First-principles data

formula	symmetry	case	functional	result	measured
rocksalt GeSe	Fm-3m	external pressure of 2 GPa	DFT-PBEsol	volume 20.8 Å³ per atom	GeSe (Pnma) at ambient pressure: volume = 22.57 Å³/atom (diffraction)
cubic RbZnF3	-	-	DFT-PBEsol	density 4.987 g/cm³; mean distance to the nearest neighbour 2.223 Å; lattice constant a 4.106 Å; mean distance from the Zn site to its 6 nearest neighbours 2.053 Å	a = 4.11 Å (cubic perovskite, low-temperature phase)
AlB2N2P	Cm	uniaxial strain ∥ [001]: -1%	PBE+D3(BJ)	lattice constant a 10.83 Å; lattice constant b 2.904 Å; lattice constant c 4.799 Å; density 2.392 g/cm³; mean distance to the nearest neighbour 1.591 Å; shortest distance from Al to its first shell of neighbours 1.791 Å	-
Au3Zn3Ga2	Amm2	-	DFT-PBEsol	formation energy -0.13 eV per atom	-
Ni3Sn4	C2/m	-1.5% uniaxial strain along [001], other dimensions held	DFT-PBEsol	density of states within about 0.2 eV of the Fermi level 0.401 states/eV per atom; energy relative to the unstrained cell 2.550 meV/atom; uniaxial stress, positive in tension -3.077 GPa	-
NbPt6Si6	P6/mmm	external pressure of 10 GPa	SCAN	volume 14.2 Å³ per atom	-
Li4NbO4	I4/m	+1.5% equibiaxial strain in (001)	DFT-PBEsol	strain normal to the (001) plane -1.224 %	-
Ti2CN	R-3m	-	GFN1-xTB (tight binding)	volume 9.5 Å³ per atom	-